First-principles data

| Crystal | Space group | Case | Theory | Remark | Result | experimental value |
|---|---|---|---|---|---|---|
| Pt-Au compound PtAu | Pm3̄m, No. 221 | - | DFT (LDA) | - | density ρ 20.78 g/cm3; ⟨dNN⟩ 2.730 Å; length of lattice vector a 3.153 Å; shortest Au nearest-neighbor distance 2.730 Å | - |
| chromium phosphide (CrP) | P6₃/mmc, No. 194 | - | DFT (r2SCAN) | - | density of states within about 0.2 eV of the Fermi energy 0.526 states/eV per atom; avg. Fermi velocity vF 3.909 10⁵ m/s | - |
| Hg3S2Se | R3 | - | DFT-PBE | doubtful: it includes the strain energy of another functional's geometry | formation energy per atom -0.2 eV/atom | - |
| SrAs₂O₆ | P3̄1m, No. 162 | at 8 GPa | DFT (LDA) | - | average volume per atom 12 Å³ per atom | - |
| tantalum arsenide (TaAs) | I4₁md, No. 109 | - | DFT-PBE | - | GH 94.27 GPa; aggregate Young's modulus Y (VRH) 240.0 GPa; elastic stiffness c11 287.4 GPa; elastic stiffness c12 152.6 GPa; elastic stiffness c13 120.4 GPa; elastic stiffness c33 239.3 GPa | - |
| Zr-V-Al compound ZrVAl | Amm2, No. 38 | - | DFT-PBE | - | net spin moment 0.0 μ_B/atom | - |
| Fe-Ni compound FeNi₅ | P3̄m1, No. 164 | at 4 GPa | EAM (force field) | - | average volume per atom 11 Å³ per atom | - |
| K2NbBiO6 | R3 | - | DFT (LDA) | doubtful | electron band mass 0.70 m0 | - |
| cubic AgNbO₃ | - | - | DFT-PBE | - | average volume per atom 13 Å³ per atom | AgNbO3 (Pbcm): volume 12.15 Å³/atom (292 K, diffraction) |
| hafnium platinum nickel silicide (Hf₂PtNiSi₂) | P2₁/m, No. 11 | - | DFT-PBE | - | formation energy per atom -1.0 eV/atom | - |
| lead zirconium titanium oxide (Pb₃ZrTi₂O₉) | Cmmm, No. 65 | at 8 GPa | DFT-PBEsol | - | calculated band gap 2.0 eV | - |
| GeSSe | P1, No. 1 | - | PBE+D3(BJ) | - | hole effective mass (harmonic mean over directions) 0.522 m0 | - |
| iridium platinum nickel silicide (IrPtNi₆Si₈) | Pm, No. 6 | - | DFT-PBEsol | - | average volume per atom 13 Å³ per atom | - |
| potassium lanthanum iridium oxide (KLaIrO₄) | I4mm, No. 107 | -0.75% isotropic strain within the (110) plane | SevenNet-l3i5 (machine-learned potential) | - | average volume per atom 14 Å³ per atom | - |
| titanium tungsten germanide (Ti₂WGe₆) | C222, No. 21 | +1.5% isotropic strain within the (001) plane | DFT-PBEsol | - | average volume per atom 16 Å³ per atom | - |
| Ag₄SbAs | P4mm, No. 99 | ε_[100] = +3%, uniaxial | DFT-PBE | - | unit-cell parameter c 6.730 Å; density ρ 8.453 g/cm3; ⟨dNN⟩ 2.769 Å; shortest Sb–X distance (X in the first shell) 2.748 Å; first-shell Sb bond distance (max.) 3.031 Å; ⟨ε⊥⟩ -1.106 % | - |
| Mg2SSe | P-4m2 | +1% biaxial strain in the (001) plane | DFT-PBEsol | - | length of lattice vector a 4.140 Å; unit-cell parameter c 5.697 Å; density ρ 2.714 g/cm3; ⟨dNN⟩ 2.492 Å; shortest Se–X distance (X in the first shell) 2.557 Å; first-shell Se bond distance (max.) 2.557 Å | - |
| Zn-In compound ZnIn₅ | R32, No. 155 | +1% (0001) biaxial strain, out-of-plane dimension fixed | DFT (r2SCAN) | - | density of states within about 0.2 eV of the Fermi energy 0.442 states/eV per atom; avg. in-plane stress (+ = tension) 0.883 GPa | - |
| palladium nickel germanide (PdNiGe₂) | Pmn2₁, No. 31 | +1.5% isotropic strain within the (001) plane | DFT-PBEsol | - | average volume per atom 15 Å³ per atom | - |
| indium manganese aluminum oxide (InMn₃Al₂O₉) | Cmc2₁, No. 36 | - | DFT (r2SCAN) | - | net spin moment 0.0 μ_B/atom | - |
| Ni-Pt compound NiPt | P6̄m2, No. 187 | - | DFT-PBEsol | - | average volume per atom 13 Å³ per atom | - |
| SnGeSe₂ | P4mm, No. 99 | - | DFT-PBE | doubtful: it includes the strain energy of another functional's geometry | formation energy per atom -0.1 eV/atom | - |
| ReNCl₄ | I4, No. 79 | ε_[001] = +2.4%, uniaxial | rev-vdW-DF2 | - | average volume per atom 23 Å³ per atom | - |
| Fe2Pt2PdNi | Cm | +1.2% uniaxial strain along [100] | DFT-PBEsol | - | net spin moment 1.2 μ_B/atom | - |